According to PBEsol, Sc2InAl2N5 (R-3m) (+2% uniaxial strain along [0001], other dimensions held) has a lowest ω_opt(Γ) (< 0 if imaginary) of 103.7 cm⁻¹. At the SevenNet-0 (machine-learned potential) level, AlGa₃Sb₄ (P3m1) shows a V/N of 30.1 Å³/atom. At the PBE level, CdGeS₂ (I4/mcm) (+3.6% biaxial strain in the (001) plane) (remark: doubtful: it includes the strain energy of another functional's geometry) shows an elastic strain energy of -11.04 meV/atom. According to rVV10, ZrSi₂C₃ (P3m1) has a DOS near E_F (about ±0.2 eV) of 0.334 states/eV per atom. According to CHGNet 0.3.0 (machine-learned potential), Al₃InAs₄ (P-43m) has a V/N of 24.8 Å³/atom. At the optB88-vdW level, hcp Ag shows a V/N of 17.9 Å³/atom. Measurements on it find a volume of 17.81 Å³/atom (diffraction). According to PET-OMat-S (machine-learned potential), L12 Pt3Sn (Pm-3m) (at 6 GPa) has a V/N of 16.2 Å³/atom. Experimentally, Pt3Sn (Pm-3m) at ambient pressure has a volume of 16.00 Å³/atom (diffraction). At the rev-vdW-DF2 level, B₂CSe (P3m1) shows a ρ of 4.268 g/cm^3, an average nearest-neighbor distance of 1.748 angstrom, a lattice parameter a of 2.967 angstrom, a unit-cell parameter c of 5.745 angstrom and an avg. NN distance at the Se site (3 neighbors) of 2.014 angstrom. According to rVV10, MnCl₂ (P-3m1) (on the lattice of TiCl2) has a C11 of 111.3 GPa, a C12 of 46.61 GPa, a C13 of 18.99 GPa, a C33 of 40.83 GPa, a C44 of 0.47 GPa and a max. atomic spin moment m_s of 4.263 μ_B. At the PBEsol level, Ga₂AlP₃ (Imm2) (+2.25% shear strain between [001] and [100]) (remark: doubtful: it includes the strain energy of another functional's geometry) shows an elastic strain energy of 2.001 meV/atom. At the PBEsol level, tetragonal AgInS₂ (+3% biaxial strain in the (110) plane, other dimensions held) (remark: doubtful: the gap is so narrow that the bands may be inverted) shows a directional harmonic mean hole mass ⟨1/m_h*⟩⁻¹ of 0.147 m_0. At the SevenNet-0 (machine-learned potential) level, CoPt₂Si₆ (Immm) (at 2.5 GPa) shows a V/N of 14.8 Å³/atom. At the LDA level, a freestanding sheet of BiGaTe₃ (on the lattice of BiSbTe3) (remark: doubtful) shows an ionization potential of 4.67 eV. According to PET-OMAD-S (machine-learned potential), ScInN2 (C2/m) has a V/N of 11.9 Å³/atom. According to HSE06@PBE, Na2Bi2S3Se (Imm2) (-1.2% uniaxial strain along [010]) has a computed energy band gap of 1.08 eV. At the SevenNet-0 (machine-learned potential) level, Cr3Si-type V₃Pt (-1.5% biaxial strain in the (110) plane) shows a V/N of 14.0 Å³/atom. As measured, unstrained V3Pt (Pm-3n) has a volume of 13.89 Å³/atom (diffraction). At the PBE level, cubic BaSnO₃ (remark: doubtful) shows a directional harmonic mean hole mass ⟨1/m_h*⟩⁻¹ of 1.013 m_0. According to PBE, TiSnAs2Se2 (Imm2) has a ρ of 5.890 g/cm^3, an average nearest-neighbor distance of 2.613 angstrom, a lattice parameter a of 3.584 angstrom, a length of lattice vector b of 5.555 angstrom and an average distance from the Se site to its first coordination shell of 3.149 angstrom. At the PBE level, BiMn₂ScO₆ (R3) (-2.4% biaxial strain in the (0001) plane) shows a V/N of 11.7 Å³/atom. According to MACE-MPA-0 (machine-learned potential), Pt₂Ni₂SiGe₃ (Pm) (+2.25% shear strain between [001] and [010]) has an elastic strain energy of 1.056 meV/atom and a shear stress of 1.003 GPa. According to SevenNet-l3i5 (machine-learned potential), SiC (R-3m) (+0.8% uniaxial strain along [11-20]) (remark: without LO-TO splitting) has a highest Γ-point phonon frequency of 861 cm⁻¹. In the lab, unstrained SiC (3C (zinc blende), F-43m) shows a highest zone-centre phonon of 797.5 cm⁻¹ (292 K, FTIR reflectance). According to PBEsol, rutile VO2 (P42/mnm) (+0.8% biaxial strain in the (001) plane) has a DOS near E_F (about ±0.2 eV) of 0.522 states/eV per atom, a max. atomic spin moment m_s of 1.005 μ_B, an elastic strain energy of 1.554 meV/atom and an average in-plane normal stress (+ tensile, − compressive) of 3.506 GPa. At the PBEsol level, Ba4FeNiO8 (Pc) (+2.25% biaxial strain in the (001) plane) shows a max. atomic spin moment m_s of 2.922 μ_B. At the PBEsol level, NaLi₂F₃ (P2/m) (+1% biaxial strain in the (010) plane) shows an electron effective mass m* of 0.72 m_0. At the PBE level, L10 FePt (+1.6% biaxial strain in the (001) plane) shows a V/N of 14.2 Å³/atom. Experimentally, unstrained FePt (P4/mmm) has a volume of 13.70 Å³/atom (diffraction). At the LDA level, 1T-SnSe2 (P-3m1) (-2.25% uniaxial strain along [1-100]) shows an elastic strain energy of 3.793 meV/atom and a longitudinal stress in uniaxial tension (+) or compression (−) of -2.165 GPa. At the PW91 level, HfZrTi₂N₄ (Cmmm) (+4.5% biaxial strain in the (001) plane) shows a V/N of 11.6 Å³/atom. According to PBE, Y₂ScAlN₄ (R-3m) (+1.5% biaxial strain in the (10-10) plane) has a unit-cell parameter c of 32.25 angstrom, a ρ of 5.041 g/cm^3, an average nearest-neighbor distance of 2.250 angstrom, a minimum first-shell coordination distance d_min of Al of 2.139 angstrom, a longest Al–X distance (X = first-shell neighbor) of 2.254 angstrom and an out-of-plane strain normal to (10-10) of -1.047 %. According to LDA, Sc₂InAlN₄ (P2/m) has a computed smallest valence-to-conduction band gap at the same k-point of 1.411 eV. According to LDA, SnSi₃O₈ (C2) (+1% uniaxial strain along [001], other dimensions held) has a directional harmonic mean hole mass ⟨1/m_h*⟩⁻¹ of 3.323 m_0, an elastic strain energy of -0.030 meV/atom and a longitudinal stress in uniaxial tension (+) or compression (−) of 0.370 GPa. At the HSE06 level, a freestanding sheet of W₂Mo₂S₇Se (+1% biaxial strain in its plane) shows a computed smallest valence-to-conduction band gap at the same k-point of 2.087 eV. At the PET-MAD-S 1.6 (machine-learned potential) level, La₅Sn₃ (P6₃/mcm) (remark: without LO-TO splitting) shows a highest Γ-point phonon frequency of 131 cm⁻¹.